Calculated properties

With r2SCAN and HSE06, we obtain for NaCuPO4 [P212121] a static relative permittivity of 6.7.
With r2SCAN and r2SCAN+rVV10, we obtain for Ba2GeS5 [Cm] a static relative permittivity of 12.4.
Calculations on Ag2ScInS4 [I-4] with r2SCAN yield a static relative permittivity of 9.1.
Calculations on Sr2ZnSi2O7 [P-421m] with r2SCAN yield a static relative permittivity of 8.2. As measured, it has a static permittivity of 8.4 (polycrystal, microwave measurement).
With r2SCAN, we obtain for Ag2MgGeS4 [Pmn21] a static relative permittivity of 8.0.
Calculations on kuksite (Pb3Zn3(TeO6)(PO4)2) with r2SCAN yield a static relative permittivity of 19.8.
With r2SCAN, we obtain for Sr2Zr3O8 [C2/m] a static relative permittivity of 15.9.
With r2SCAN, we obtain for Bi2(SeO4)(TeO3)2 [C2/c] a static relative permittivity of 17.1.